[r2SCAN+rVV10 shifted to the HSE06 gap] calcium bismuth oxide (Ca₂Bi₁₀O₁₇) (space group P1): n (λ = 589 nm, E at 16° to c) = 2.33, index of refraction at 589 nm along a principal axis tilted 20° from a = 2.44, 589 nm refractive index along an indicatrix axis inclined at 29° to b = 2.47
[r2SCAN+rVV10 shifted to the HSE06 gap] Ag1 As1 Na2 Se4 (space group I-4): real part of the refractive index at 589 nm with the electric field perpendicular to c = 3.69, refractive index n in the crystallographic c direction at λ = 589 nm = 2.95
[r2SCAN shifted to the HSE06 gap] Na3MoH8 (space group I-42m): real part of the refractive index at 589 nm with the electric field perpendicular to c = 1.88, refractive index n in the crystallographic c direction at λ = 589 nm = 1.87
[r2SCAN shifted to the HSE06 gap] Sm6WO12 (space group R-3): real part of the refractive index at 589 nm with the electric field perpendicular to c = 2.10, refractive index n in the crystallographic c direction at λ = 589 nm = 2.06
[r2SCAN shifted to the HSE06 gap] PdAsO₄·H₂O (space group C2/c): index of refraction for b-polarized light (589 nm) = 2.13, n (λ = 589 nm, E at 32° to c) = 2.24, index of refraction at 589 nm along a principal axis tilted 54° from a = 2.39
[r2SCAN shifted to the HSE06 gap] Sr2ZnIrO6 (space group P-1): index of refraction at 589 nm along a principal axis tilted 14° from a = 2.95, index of refraction for b-polarized light (589 nm) = 2.96, n (λ = 589 nm, E at 35° to c) = 3.18
[r2SCAN shifted to the HSE06 gap] actinium molybdenum oxide (Ac₆MoO₁₂) (space group R-3): real part of the refractive index at 589 nm with the electric field perpendicular to c = 2.16, refractive index n in the crystallographic c direction at λ = 589 nm = 2.10
[r2SCAN shifted to the HSE06 gap] BaTiS3 (space group Cc): index of refraction at 589 nm along a principal axis tilted 46° from a = 2.92, index of refraction for b-polarized light (589 nm) = 2.98, n (λ = 589 nm, E at 38° to c) = 3.49 [lab value: BaTiS3 (P63/mmc): refractive index = 2.61 (in the basal plane, polarised FTIR with ellipsometry)]
[r2SCAN+rVV10 shifted to the HSE06 gap] potassium cerium cadmium sulfide (K₂CeCdS₄) (space group P2/m): refractive index n for 589 nm light polarised almost normal to the a–b plane = 2.31, index of refraction for b-polarized light (589 nm) = 2.67, index of refraction at 589 nm along a principal axis tilted 9° from a = 2.73
[r2SCAN+rVV10 shifted to the HSE06 gap] cesium cerium selenide (Cs₂Ce₂Se₅) (space group Cmce): index of refraction along a at a wavelength of 589 nm = 2.90, index of refraction for b-polarized light (589 nm) = 2.63, refractive index n in the crystallographic c direction at λ = 589 nm = 2.64
[r2SCAN+rVV10 shifted to the HSE06 gap] K2Ta3Cl9 (space group C2/m): index of refraction at 589 nm along a principal axis tilted 15° from a = 3.49, index of refraction for b-polarized light (589 nm) = 3.51, n (λ = 589 nm, E at 11° to c) = 3.95
[r2SCAN+rVV10 shifted to the HSE06 gap] Cl6 K1 Li2 Sb1 (space group R-3): real part of the refractive index at 589 nm with the electric field perpendicular to c = 1.91, refractive index n in the crystallographic c direction at λ = 589 nm = 1.86
[r2SCAN+rVV10 shifted to the HSE06 gap] CuGa2Te3I (space group Cm): index of refraction for b-polarized light (589 nm) = 3.08, principal refractive index at 589 nm (axis close to the bc-plane normal) = 3.36, n (λ = 589 nm, E at 4° to c) = 3.45
[r2SCAN+rVV10 shifted to the HSE06 gap] C3H8CuN2O4 (space group P21/c): index of refraction at 589 nm along a principal axis tilted 47° from a = 1.64, index of refraction for b-polarized light (589 nm) = 1.66, n (λ = 589 nm, E at 32° to c) = 1.77
[r2SCAN+U shifted to the HSE06 gap] NiTe2O5 (space group Pnma): index of refraction along a at a wavelength of 589 nm = 2.21, index of refraction for b-polarized light (589 nm) = 2.27, refractive index n in the crystallographic c direction at λ = 589 nm = 2.12
[r2SCAN+rVV10 shifted to the HSE06 gap] Am1 Cl2 S2 (space group C2/m): index of refraction at 589 nm along a principal axis tilted 53° from a = 1.18, index of refraction for b-polarized light (589 nm) = 1.49, n (λ = 589 nm, E at 26° to c) = 2.06
[r2SCAN+rVV10 shifted to the HSE06 gap] B2 Ba1 S6 Te2 (space group P-1): index of refraction at 589 nm along a principal axis tilted 10° from a = 1.72, RI (λ = 589 nm, close to the ac-plane normal) = 2.77, n (λ = 589 nm, E at 5° to c) = 3.85
[r2SCAN shifted to the HSE06 gap] sodium gold uranium sulfide (NaAuUS₃) (space group Cmcm): index of refraction along a at a wavelength of 589 nm = 2.50, index of refraction for b-polarized light (589 nm) = 2.28, refractive index n in the crystallographic c direction at λ = 589 nm = 2.77
[r2SCAN+rVV10 shifted to the HSE06 gap] At1 H1 Li1 (space group C2/m): n (λ = 589 nm, E at 26° to c) = 1.86, index of refraction for b-polarized light (589 nm) = 1.88, index of refraction at 589 nm along a principal axis tilted 27° from a = 1.91
[r2SCAN+rVV10 shifted to the HSE06 gap] C₂₀H₁₁ClN₂O₃ (space group P-1): index of refraction at 589 nm along a principal axis tilted 48° from a = 1.72, 589 nm refractive index along an indicatrix axis inclined at 40° to b = 1.77, index of refraction at 589 nm along a principal axis tilted 45° from a = 2.35
[r2SCAN shifted to the HSE06 gap] Ca2HfTiN4 (space group P2/m): n (λ = 589 nm, E at 30° to c) = 3.61, index of refraction for b-polarized light (589 nm) = 3.86, index of refraction at 589 nm along a principal axis tilted 11° from a = 3.91
[r2SCAN+U shifted to the HSE06 gap] cobalt gold indium oxide (CoAu₂InO₆) (space group C2/c): refractive index n in the crystallographic c direction at λ = 589 nm = 2.32, index of refraction for b-polarized light (589 nm) = 2.84, n(589 nm) for E ⊥ bc = 2.88
[r2SCAN+rVV10 shifted to the HSE06 gap] strontium platinum chloride (Sr₂PtCl₈) (space group C2/m): index of refraction for b-polarized light (589 nm) = 1.90, index of refraction at 589 nm along a principal axis tilted 8° from a = 1.91, refractive index n for 589 nm light polarised almost normal to the a–b plane = 1.96
[r2SCAN shifted to the HSE06 gap] Ag3RuF7 (space group Cm): index of refraction at 589 nm along a principal axis tilted 29° from a = 1.97, index of refraction for b-polarized light (589 nm) = 1.97, n (λ = 589 nm, E at 60° to c) = 2.10
[r2SCAN+U shifted to the HSE06 gap] lithium copper nickel fluoride (Li₂CuNiF₆) (space group P2₁/c): n (λ = 589 nm, E at 52° to c) = 1.47, index of refraction for b-polarized light (589 nm) = 1.52, index of refraction at 589 nm along a principal axis tilted 21° from a = 1.52
[r2SCAN shifted to the HSE06 gap] strontium platinum hydride (SrPtH₃) (space group C2/c): index of refraction for b-polarized light (589 nm) = 2.92, n (λ = 589 nm, E at 23° to c) = 2.92, index of refraction at 589 nm along a principal axis tilted 43° from a = 3.19
[r2SCAN+rVV10 shifted to the HSE06 gap] Cl1 Ra2 Sb1 (space group R-3m): real part of the refractive index at 589 nm with the electric field perpendicular to c = 2.92, refractive index n in the crystallographic c direction at λ = 589 nm = 3.01
[r2SCAN+rVV10 shifted to the HSE06 gap] C₃₀H₁₈F₄ (space group P-1): index of refraction at 589 nm along a principal axis tilted 17° from a = 1.73, 589 nm refractive index along an indicatrix axis inclined at 30° to b = 2.24, n (λ = 589 nm, E at 28° to c) = 3.68
[r2SCAN shifted to the HSE06 gap] promethium silver plutonium oxide (PmAg₂PuO₆) (space group R-3): real part of the refractive index at 589 nm with the electric field perpendicular to c = 2.90, refractive index n in the crystallographic c direction at λ = 589 nm = 2.79
[r2SCAN+U shifted to the HSE06 gap] potassium uranium oxide (K₃UO₄) (space group P2/c): index of refraction at 589 nm along a principal axis tilted 13° from a = 1.76, index of refraction for b-polarized light (589 nm) = 1.82, n (λ = 589 nm, E at 33° to c) = 1.84
[r2SCAN+U shifted to the HSE06 gap] Cl1 Co1 O6 Se2 Sm1 (space group P-1): 589 nm refractive index along an indicatrix axis inclined at 10° to b = 1.88, principal refractive index at 589 nm (axis close to the bc-plane normal) = 1.90, n (λ = 589 nm, E at 7° to c) = 1.94
[r2SCAN+U+rVV10 shifted to the HSE06 gap] manganese protactinium iodide (MnPaI₆) (space group C2/m): index of refraction for b-polarized light (589 nm) = 2.07, n (λ = 589 nm, E at 53° to c) = 2.14, index of refraction at 589 nm along a principal axis tilted 34° from a = 2.16